Calculated properties

r²SCAN predicts that an orthorhombic perovskite ScVO₃(001) slab (film 10.0 angstroms in thickness) has a magnetic moment of 0.40 μB per atom.
HSE06 gives neutral Hf on the Pb site (Hf_Pb) in Hf1 Pb1 S4 Tl2 in C2/c (32 atoms per supercell) (remark: doubtful: the moment doesn't fit the electron count, so bands are partly filled on this k-mesh) a calculated widest gap near the Fermi level of 1.016 eV, a calculated gap between filled and empty levels of 0.000 eV, a net spin moment of the cell of 1 μB and a largest spin moment on one atom of 0.298 μB.
MACE-MPA-0 (machine-learned potential) gives Hf3Ir2RhAl3 in P-62m (remark: without LO-TO splitting) a highest zone-center phonon of 309 cm⁻¹.
r²SCAN gives vanadium substituting for Ru in Ba2 La1 O6 Ru1 in R3̄ (1/4 substitution) (remark: not the ground state) a substitution energy of -4.40 eV.
r²SCAN+rVV10 gives Y substituting for Bi in rhombohedral BiFeO3 in R3c (1 in 8) a net spin moment of the cell of 0.000 μB and a largest spin moment on one atom of 3.904 μB.
vdW-DF3-opt1 gives a Na2 Se4 Si1 Zn1(100) slab in I4̄ (film 16.6 angstroms in thickness) an electron affinity of 3.76 eV.
r²SCAN gives the (10-10) surface of CoMoAs2 in P63/mmc (5.9 Å film) a calculated band gap of 0.00 eV.
EV93 predicts that the (010) surface of potassium manganese chloride (KMnCl₃) in P2₁/m (film 7.8 angstroms in thickness) (remark: not the ground state) has a largest spin moment on one atom of 4.472 μB.
PBEsol predicts that an Au2 Cu1 Ta1(110) slab in P4mm (film 6.1 angstroms in thickness) has a density of states within about 0.2 eV of the Fermi level of 0.639 states/eV per atom.
r²SCAN gives Bi1 O3 V1 in Pnma a lattice constant a of 5.650 Å, a lattice constant b of 7.811 Å, a lattice constant c of 5.419 Å, a density of 8.551 g/cm³, a mean distance to the nearest neighbour of 2.062 Å and a shortest distance between two atoms of 2.004 Å.
sX-LDA predicts that an Al3 As1 Ga1 Sb3(112̄0) slab in P3m1 (film 4.3 angstroms in thickness) has an electron affinity of 3.91 eV.
HSE06 gives a (110) film of AuAg6Zn2 (about 11 Å thick (on the ordered crystal's own axes), with Pd for the outermost Ag) a calculated band gap of 0.00 eV.
AM05 gives Hf substituting for Ti (Hf_Ti) in Al9 Nb1 Ti2 in I4/mmm (1/8 substitution) a density of states within about 0.4 eV of the Fermi level of 0.346 states/eV per atom.
HSE06 predicts that Zn substituting for Mo (Zn_Mo) in majindeite (Mg₂Mo₃O₈) (1/6 substitution) (remark: doubtful: a label or description may not fit the structure that was computed) has a calculated widest gap near the Fermi level of 1.698 eV and a calculated gap between filled and empty levels of 1.698 eV.
r²SCAN predicts that Hg substituting for Zn (Hg_Zn) (next to 6 Pd and 8 Zn) in Pd2 Zn3 in R3̄m (1/21 substitution) (remark: doubtful) has a density of states within about 0.4 eV of the Fermi level of 0.214 states/eV per atom.
OFR2 gives Ni substituting for Pd (Ni_Pd) (next to 3 Ag, 6 Pd and 5 Sc) in Ag1 Pd4 Sc3 in R3̄m (1/16 substitution) (remark: doubtful: it includes the strain energy of another functional's geometry) a substitution energy of 0.85 eV.
r²SCAN+D3(BJ) predicts that copper metasilicate (CuSiO₃) in Pmma (remark: not the ground state; doubtful) has a lattice constant a of 8.596 Å. Experiment gives CuSiO3 (Pmma) a = 8.774, b = 2.833, c = 4.636 Å (orthorhombic, CuGeO3 type, powder, standard setting, X-ray diffraction, on the paper's own axes).
HSE06 gives Te substituting for I (Te_I) in I2 O1 Sr2 in Ibam (1/12 substitution) a lattice constant a of 7.641 Å, a lattice constant b of 13.02 Å, a lattice constant c of 6.494 Å, a mean distance from the doped site to its 10 nearest neighbours of 3.725 Å and a change in volume per atom of -0.140 %.
SG4 gives Al substituting for Sn in MgLaSn in P63/mmc (1 in 12) (remark: doubtful: it includes the strain energy of another functional's geometry) a substitution energy of 1.16 eV.
MACE-MPA-0 (machine-learned potential) predicts that the (110) surface of Sr2CaMg3 in P4/mmm (11.5 Å film) has a surface energy of 0.44 J/m².
vdW-DF-cx gives La substituting for Ti (La_Ti) in δ′-dititanium nitride (1/20 substitution) (remark: doubtful: it includes the strain energy of another functional's geometry) a substitution energy of 3.22 eV.
HSE06 gives Zr2Sn in Pnma a calculated band gap of 0.00 eV.
r²SCAN gives a C1 Ge1 Y3(100) slab in Cmcm (film 5.5 angstroms in thickness) (remark: doubtful: the cells may differ in a second way, such as a distortion that only some of them made, so their differences needn't come from the stated change) a work function of 2.66 eV.
r²SCAN gives Ga substituting for Al (Ga_Al) in cubic titanium trialuminide (1/48 substitution) a substitution energy of 0.06 eV.